Calculated properties

- rock-salt InAs (space group Fm-3m): DFT-PBEsol incompressibility 73 GPa [expt.: bulk modulus 40.6 GPa (6-coordinate, high-pressure phase)]
- Mg2PdZn (space group P4/mmm): PET-OMat-S (machine-learned potential) incompressibility 65 GPa
- InGa4P3Sb2 (space group Cm): SevenNet-0 (machine-learned potential) incompressibility 52 GPa
- Ga3PAs2 (space group I-4m2): DFT (LDA) incompressibility 79 GPa
- LiAg7 (space group Fm-3m): DFT-PBEsol incompressibility 103 GPa
- Li4Tl3GaSe8 (space group R3m): PET-OMAD-S (machine-learned potential) incompressibility 30 GPa
- InScO3 (space group C2/m): SevenNet-0 (machine-learned potential) incompressibility 133 GPa
- InGa3Al2P6 (space group R3): GFN1-xTB (tight binding) incompressibility 71 GPa
- InGaSn2O6 (space group R3): SevenNet-0 (machine-learned potential) incompressibility 140 GPa
- zinc-blende SiGe (space group F-43m): DFT-r2SCAN incompressibility 87 GPa
- ε-InSe: PET-OMAD-S+D3(BJ) (machine-learned potential) incompressibility 36 GPa [expt.: InSe (3-layer polytype, R3m): bulk modulus 24 GPa (single crystal, single-crystal X-ray diffraction under pressure)]
- 2H-WSe2 (space group P6_3/mmc): r2SCAN+rVV10 incompressibility 52 GPa [expt.: bulk modulus 72 GPa]
- Pt (space group Fm-3m): optB88-vdW incompressibility 241 GPa [expt.: bulk modulus 278.3 GPa (fcc)]
- Heusler Ru2HfSn: DFT-PBEsol incompressibility 222 GPa
- HgF2 (space group Fm-3m), on the lattice of CdF2: DFT-PBEsol incompressibility 153 GPa [expt.: HgF2 (Fm-3m): bulk modulus 94.4 GPa (powder, high-pressure X-ray diffraction)]
- zinc-blende InP (space group F-43m): DFT-r2SCAN incompressibility 62 GPa [expt.: bulk modulus 71 GPa (from measured elastic constants)]
- CdZnTe2 (space group I-42d): PET-MAD-S 1.6 (machine-learned potential) incompressibility 42 GPa
- Ga2Al2N3P (space group Pm): PET-OMat-S (machine-learned potential) incompressibility 134 GPa
- Mn2SeTe (space group C222): MACE-MPA-0+D3(BJ) (machine-learned potential) (remark: doubtful) incompressibility 40 GPa
- GaAlNP (space group Pm): PET-OMat-S (machine-learned potential) incompressibility 102 GPa
- GaBP2 (space group P3m1): MACE-MPA-0 (machine-learned potential) incompressibility 93 GPa
- PtAgCu2 (space group P2): EAM (force field) incompressibility 133 GPa
- KHg4As3 (space group P4/mmm): PET-OMat-S (machine-learned potential) (remark: doubtful: it relaxed to a cell whose proportions differ from the given one's by over 8%) incompressibility 34 GPa
- BaGaGeH (space group P3m1), same cell size and shape as SrGaGeH: DFT-PBE incompressibility 64 GPa
- Al4As3Sb (space group Pmm2): DFT-PBE incompressibility 62 GPa
- NbTi (space group Pm-3m): DFT-PBEsol incompressibility 146 GPa
- Cd3ZnSe2Te2 (space group P3m1): DFT-PBEsol incompressibility 48 GPa
- cubic CsMnF3 (space group Pm-3m): DFT-PBE incompressibility 66 GPa
- PbZnSSe (space group P4/mmm): DFT-PBEsol incompressibility 63 GPa
- PbGeSSe (space group R3m): vdW-DF-cx incompressibility 58 GPa
- In2Ga3AlP6 (space group P3m1): GFN1-xTB (tight binding) incompressibility 71 GPa
- low quartz (SiO2): MACE-MPA-0 (machine-learned potential) incompressibility 35 GPa [expt.: bulk modulus 36 GPa (quartz, 298 K)]